Calculations on FeDyO3 orthoferrite with RPBE yield a formation enthalpy of -2.27 eV/atom. In experiments on FeDyO3 (Pnma), the formation enthalpy is -1379 kJ/mol, or -2.858 eV/atom (compiled experimental thermochemistry).
With r2SCAN+rVV10, we obtain for the strontium tin selenide SrSn2Se4 (space group Fdd2, no. 43) (remark: it relaxed far from the starting structure) a formation enthalpy of -0.96 eV/atom.
Calculations on 1T-VSe2 with vdW-DF2 yield a formation enthalpy of -0.65 eV/atom.
With PBE0, we obtain for the strontium manganese arsenide SrMn2As2 (space group P-3m1, no. 164) a cell length a of 4.342 Å and a unit-cell edge length c of 7.315 Å. In experiments on it, a = 4.306, c = 7.315 Å (X-ray diffraction).
With revPBE, we obtain for the chromium germanide Cr5Ge3 (space group I4/mcm, no. 140) a m_spin(Cr) of 1.85 μ_B.
With MACE-MPA-0 (a learned potential that was trained on PBE), at its own relaxed structure and not DFT's, we obtain for tetragonal Fe2B (space group I4/mcm) a formation enthalpy of -0.30 eV/atom. Experimentally, it has a formation enthalpy of -17 kcal/mol (298 K).
Calculations on FeK2Ge3Se8 (space group P2_1, no. 4) with B3LYP (remark: it relaxed far from the starting structure) yield a calculated electronic band gap of 2.51 eV. In experiments on it, the band gap is 1.95 eV (monoclinic).
With HSE06+D3, we obtain for 2H-WSe2 (remark: without LO-TO splitting) a top zone-centre optical mode of 329 1/cm. In experiments on it, the highest zone-centre phonon is 310 cm⁻¹ (resonant Raman scattering).